In₂CuAg₅ in Pmm2 by PET-MAD-S 1.6 (machine-learned potential) => cell volume per atom 18 Å3/atom
zinc-blende HfN by SevenNet-l3i5 (machine-learned potential) => cell volume per atom 15 Å3/atom [measured: HfN (Fm-3m): volume = 11.53 Å³/atom (diffraction)]
Ni₃B in Pnma, at 6 GPa by DFT (PBEsol) => cell volume per atom 9 Å3/atom [measured: Ni3B (Pnma) at ambient pressure: volume = 9.48 Å³/atom (293 K, diffraction)]
GaAlInP₃ in Cm by DFT-LDA => cell volume per atom 21 Å3/atom
Ba2BiTaO6 in R-3 by MACE-MPA-0+D3(BJ) (machine-learned potential) => cell volume per atom 16 Å3/atom
CdMnBi2 in P4/nmm by PW91 => cell volume per atom 26 Å3/atom
stishovite (SiO2) in P42/mnm, -3.6% uniaxial strain along [110] by BKS (force field) => cell volume per atom 7 Å3/atom [measured: unstrained SiO2 (P42/mnm): volume = 7.77 Å³/atom (diffraction)]
Ni2PtCuAl2 in P-4m2 by MACE-MPA-0 (machine-learned potential) => cell volume per atom 16 Å3/atom
α-CsCl in Pm-3m, (110) in-plane biaxial strain of +0.75% by PET-OMAD-S+D3(BJ) (machine-learned potential) => cell volume per atom 32 Å3/atom [measured: unstrained CsCl (Pm-3m): volume = 34.84 Å³/atom (diffraction)]
CdPbTe₂ in R-3m, (0001) in-plane biaxial strain of -1.5% by DFT (PBEsol) => cell volume per atom 30 Å3/atom
Bi₂O₃ in Fd-3m by PET-OMAD-S+D3(BJ) (machine-learned potential) => cell volume per atom 16 Å3/atom [measured: Bi2O3 (P-421c): volume = 16.91 Å³/atom (diffraction)]
Cs6CoZnCl10 in I-42m, -1.6% uniaxial strain along [110] by DFT (PBEsol) => cell volume per atom 33 Å3/atom
2H-SiC in P63mc, started as wurtzite by Vashishta (force field) => cell volume per atom 10 Å3/atom [measured: volume = 10.34 Å³/atom (diffraction)]
Pb2SiC in Pmm2 by DFT (PBE) => cell volume per atom 24 Å3/atom
Cu₂AgGe in F-43m, at 6 GPa by DFT-LDA => cell volume per atom 13 Å3/atom
SnTi₃O₈ in C2/m by PET-OMat-S (machine-learned potential) => cell volume per atom 11 Å3/atom
AuPdMn₂ in Fm-3m by PET-OMat-S (machine-learned potential) (remark: not the ground state) => cell volume per atom 16 Å3/atom
FePd in R-3m by EAM (force field) => cell volume per atom 13 Å3/atom
Ta₃O₇F in Cmmm by DFT (PBE) => cell volume per atom 12 Å3/atom
ReMo₃S₈ in Pmm2, (010) in-plane biaxial strain of -3% by GFN1-xTB (tight binding) (remark: doubtful: it relaxed to a cell whose proportions differ from the given one's by over 8%) => cell volume per atom 17 Å3/atom
ZrHfCN in R3m by PET-OMat-S (machine-learned potential) => cell volume per atom 12 Å3/atom
Ni₆FeMn in P4/mmm, (001) in-plane biaxial strain of -0.8% by DFT (PBE) => cell volume per atom 11 Å3/atom
wurtzite InSb in P6₃mc, at 3 GPa by r2SCAN meta-GGA => cell volume per atom 33 Å3/atom [measured: InSb (F-43m) at ambient pressure: volume = 33.98 Å³/atom (diffraction)]
defect chalcopyrite Al₂HgTe₄, at 2 GPa by MACE-MPA-0 (machine-learned potential) => cell volume per atom 32 Å3/atom
MgGeO₃ in C2/m by DFT (PBEsol) => cell volume per atom 10 Å3/atom [measured: MgGeO3 (C2/c): volume = 10.88 Å³/atom (293 K, diffraction)]
In₆As₅N in P31m, (0001) in-plane biaxial strain of -2.4% by GFN1-xTB (tight binding) => cell volume per atom 25 Å3/atom
ErCrSi3 in P63/mmc by DFT (PBE) => cell volume per atom 16 Å3/atom
HfSi₃C₂Ge₂ in P3m1, at 12 GPa by MACE-MPA-0 (machine-learned potential) => cell volume per atom 14 Å3/atom
rock-salt CaSe in Fm-3m by DFT-LDA => cell volume per atom 24 Å3/atom
TeO2 in P43212, +0.8% biaxial strain in the (001) plane by PET-OMat-S (machine-learned potential) => cell volume per atom 16 Å3/atom [measured: unstrained TeO2 (P41212): volume = 14.66 Å³/atom (diffraction)]
TaVMoO8 in Cm, at 5 GPa by r2SCAN meta-GGA => cell volume per atom 13 Å3/atom
SrH₄O₃ in Pmc2₁, (100) in-plane biaxial strain of -0.8% by optB88-vdW => cell volume per atom 9 Å3/atom